AcOBr (actinium oxybromide) (space group P4/nmm, #129), (100) facet, 10.7 Å slab | HSE12s | calculated band gap E_g 4.83 eV
Ti3Pd2 (space group P4/mmm, #123) | HSEsol | magnetic moment per atom 0.34 μB/atom
Ba3SiO5 (tribarium silicate) (space group I4/mcm, #140), substitutional Ti on the Ba site (Ti_{Ba}) (8-fold site), sublattice concentration 1/12 | r2SCAN | substitution energy E_sub 2.63 eV
Y8Ge5S (space group I-4, #82), neutral vacant Ge site (Va_{Ge}) (site 2 of 2), 28-atom simulation cell, with respect to the elemental phases | SevenNet-l3i5 (machine-learned potential) | formation energy E_f 2.53 eV
Ba4HfO6 (space group R-3c, #167), substitutional La on the Ba site (La_{Ba}) (6-fold site), sublattice concentration 1/16 | r2SCAN | substitution energy E_sub -0.37 eV
Ti5AlSn2 (space group I4/mcm, #140) | r2SCAN | N(E) within ~0.4 eV of E_F 1.036 states/eV per atom
FeTaNbO6 (space group Cm, #8) | HSE06 | largest local spin magnetic moment μ_spin 3.709 μ_B | energy of mixing ΔE_mix (reference states: FeNb2O6 and FeTa2O6, both in space group C2/m) -0.672 meV/atom
IrPdSi2 (space group P21/m, #11) | r2SCAN | N(E) within ~0.2 eV of E_F 0.215 states/eV per atom
Ca3W2N6, (101)-oriented film, ~8 Å thick, indexed on the ordered crystal's axes, outermost N replaced by As | optB88-vdW | CBM depth below vacuum 4.41 eV
ZrSe2 (zirconium diselenide) (space group P63mc, #186), two-dimensional crystal, 4 layers thick | LDA (remark: doubtful) | VBM depth below vacuum 5.65 eV; vs experimental value: ZrSe2 (P-3m1): ionisation energy 6.12 eV (single crystal, (001) face, photoemission)
Nb4Si3 (space group I4/mmm, #139) | PBEsol | atomic volume 15.7 Å³ per atom
RaSr2F6 (space group I4/mmm, #139), neutral H at an interstitial site (H_{i}), supercell size: 36 atoms | HSE06 | calculated largest energy gap near the Fermi level 5.512 eV | calculated ε(lowest unoccupied) − ε(highest occupied) 5.512 eV | total magnetic moment per cell 1 μ_B | largest local spin magnetic moment μ_spin 0.856 μ_B